We ran r2SCAN meta-GGA on the (11-20) surface of RbSbTe2 (R3m) (4.4 Å film) and found that its conduction band minimum below the vacuum level is 2.36 eV.
We ran DFT-LDA on a sheet of InSb2Se (R3m) (3 layers) and found that its theoretical band-gap energy is 0.00 eV.
When the (010) surface of Ca2O2Cl3 (C2/m) (10.0 Å film) is calculated with HSE06 hybrid DFT, the E_vac − E_F is 6.22 eV.
When O3 Ru1 Ti1 (P2₁/m, no. 11) is calculated with HSE06 hybrid DFT, the theoretical band-gap energy is 1.96 eV.
When the (11-20) surface of CdZn4Se4Te (R3m) (4.1 Å film) is calculated with DFT (PBEsol), the conduction band minimum below the vacuum level is 3.41 eV.
When a 2D sheet of I6 Mg2 V1 (C2/m, no. 12) (1-layer slab) is calculated with PBEsol+DMFT, the theoretical band-gap energy is 2.31 eV.
When the neutral barium vacancy (VBa) (next to 3 N) in Ba6 N2 P1 (P1̄, no. 2) (36-atom simulation cell, with respect to the elemental phases) is calculated with MACE-MPA-0 (machine-learned potential) (remark: doubtful: it relaxed to a cell whose proportions differ from the given one's by over 8%), the formation energy E_f is 0.78 eV.
When the (110) surface of C1 Hf2 N3 Nb2 (P2/m, no. 10) (t_film = 8.0 Å) is calculated with r2SCAN meta-GGA, the average nearest-neighbour interatomic distance is 2.159 Å, the z_max − z_min of the slab's atomic positions is 6.811 Å and the minimum interatomic distance is 2.101 Å.
We ran vdW-DF2 on the (101̄0) surface of Cu1 In3 La3 Rh2 (P6̄2m, no. 189) (t_film = 13.0 Å) (remark: doubtful) and found that its DOS near E_F (about ±0.2 eV) is 0.636 states/eV per atom.
When As2 Mg2 Y1 (P3̄m1, no. 164) is calculated with PET-MAD-S 1.6 (machine-learned potential), the lowest Γ-point phonon frequency excluding acoustic modes (imaginary reported as negative) is 123.0 cm⁻¹.
We ran DFT (PBEsol) on a cadmium atom occupying an indium lattice site (CdIn) in Al3 In1 O8 Zn2 (R3̄m, no. 166) (1 of 4 replaced) and found that its cell spin magnetic moment is 1 μB and its largest local magnetic moment (spin contribution) is 0.119 μB.
When a neutral H interstitial in RuCoCu2Al6 (P3m1) (30-atom cell) is calculated with r2SCAN+rVV10, the DOS near E_F (about ±0.4 eV) is 0.312 states/eV per atom.
We ran r2SCAN meta-GGA on a (010)-cut slab of K1 Li2 Sb1 (ca. 14 Å thick, in the ordered crystal's own setting, outermost Li sites occupied by Na) and found that its conduction band minimum below the vacuum level is 1.26 eV.
We ran DD-RSH-CAM on the neutral indium vacancy (VIn) (next to 4 P) in As1 Ga1 In4 P4 (I4̄m2, no. 119) (30-atom supercell) (remark: doubtful: the moment doesn't fit the electron count, so bands are partly filled on this k-mesh) and found that its theoretical maximum bandgap in the neighbourhood of the Fermi energy is 0.218 eV, its theoretical occupied-unoccupied gap is 0.000 eV, its cell spin magnetic moment is 2 μB and its largest local magnetic moment (spin contribution) is 0.419 μB.
We ran r2SCANh on the neutral oxygen vacancy (VO) (next to 2 Hf and 1 Ti) in Hf2 Nb1 O8 Ti1 (Cmmm, no. 65) (24-atom supercell) and found that its theoretical maximum bandgap in the neighbourhood of the Fermi energy is 2.387 eV, its theoretical occupied-unoccupied gap is 0.977 eV, its cell spin magnetic moment is 2 μB and its largest local magnetic moment (spin contribution) is 0.775 μB.
We ran HSE06 hybrid DFT on the (311) surface of L12 MnNi3 (Pm-3m) (6.3 Å film) (remark: doubtful: it includes the strain energy of another functional's geometry) and found that its γ_surf is 2.01 J/m^2.
We ran SCAN on Al1 As3 Ga1 In1 (P3m1, no. 156) (remark: doubtful: it includes the strain energy of another functional's geometry) and found that its E_f is -0.41 eV atom⁻¹.
We ran HISS on the (110) surface of full-Heusler TiRu₂Si (t_film = 6.3 Å) and found that its theoretical band-gap energy is 0.00 eV. As measured, bulk TiRu2Si (Fm-3m) has a band gap of 0.24 eV (polycrystal).
We ran DFT (PBEsol) on the (111) surface of Si3 U1 (Pm3̄m, no. 221) (t_film = 11.5 Å) and found that its E_vac − E_F is 3.92 eV.
We ran r2SCAN meta-GGA on Ni2AuZn (I-4m2) and found that its DOS near E_F (about ±0.2 eV) is 1.040 states/eV per atom and its mean carrier speed at the Fermi energy is 2.436 10⁵ m/s.
We ran mBEEF on a silver atom occupying an indium lattice site (AgIn) in In2 Mg6 Pt1 (P31m, no. 157) (1 of 12 replaced) (remark: doubtful: it includes the strain energy of another functional's geometry) and found that its substitutional energy is -0.08 eV.
We ran HSE06 hybrid DFT on a neutral silicon-on-aluminum antisite defect (SiAl) in Al2 La1 Si2 (I4/mmm, no. 139) (45-atom simulation cell, with respect to the elemental phases) (remark: doubtful: it includes the strain energy of another functional's geometry) and found that its formation energy E_f is 1.20 eV.
When Ir substituting for Ru (6-fold site) in Sc4Ru7Ge6 (Im-3m) (1 in 14) is calculated with r2SCAN meta-GGA, the DOS near E_F (about ±0.4 eV) is 0.676 states/eV per atom.
When a copper atom occupying a zinc lattice site (CuZn) (site 5 of 5) in Mg1 S1 Se7 Zn7 (Cm, no. 8) (x_Cu = 14.3%) is calculated with DFT-LDA (remark: doubtful), the cell spin magnetic moment is 0.296 μB and the largest local magnetic moment (spin contribution) is 0.084 μB.
We ran r2SCAN meta-GGA on Si8 Ti3 W1 (C222, no. 21) and found that its DOS near E_F (about ±0.4 eV) is 0.321 states/eV per atom.
When Ti1 V1 Zn4 (P4/mmm, no. 123) is calculated with r2SCAN meta-GGA, the DOS near E_F (about ±0.2 eV) is 0.518 states/eV per atom.
When Hf6In5Sb (Cmmm) is calculated with DFT (PBEsol), the DOS near E_F (about ±0.4 eV) is 0.618 states/eV per atom.
We ran r2SCAN meta-GGA on Al2 As5 In4 Sb1 (P3m1, no. 156) and found that its cell parameter a is 4.266 Å and its c-axis lattice parameter is 21.03 Å.
We ran r2SCAN meta-GGA on a neutral magnesium self-interstitial (Mgᵢ) in Mg7 Sc1 (Fm3̄m, no. 225) (64-atom cell, Sc-rich growth conditions) and found that its formation energy E_f is 1.61 eV.
We ran DFT (PBEsol) on Mn substituting for Ti in TiNb3S6 (P6322) (1 in 4) and found that its cell parameter a is 5.720 Å, its c-axis lattice parameter is 12.28 Å, its mean distance between the dopant and its 6 nearest neighbours is 2.436 Å and its relative change in volume per atom is -0.254 %.
We ran r2SCAN+rVV10 on the (100) surface of Cd3 Mg2 Se2 Te3 (Imm2, no. 44) (t_film = 6.7 Å) (remark: doubtful: the cells may differ in a second way, such as a distortion that only some of them made, so their differences needn't come from the stated change) and found that its theoretical band-gap energy is 1.88 eV.
We ran AM05 on the (101) surface of Au1 Ba1 Sc1 (P4/nmm, no. 129) (t_film = 12.1 Å) (remark: doubtful: it includes the strain energy of another functional's geometry) and found that its γ_surf is 1.00 J/m^2.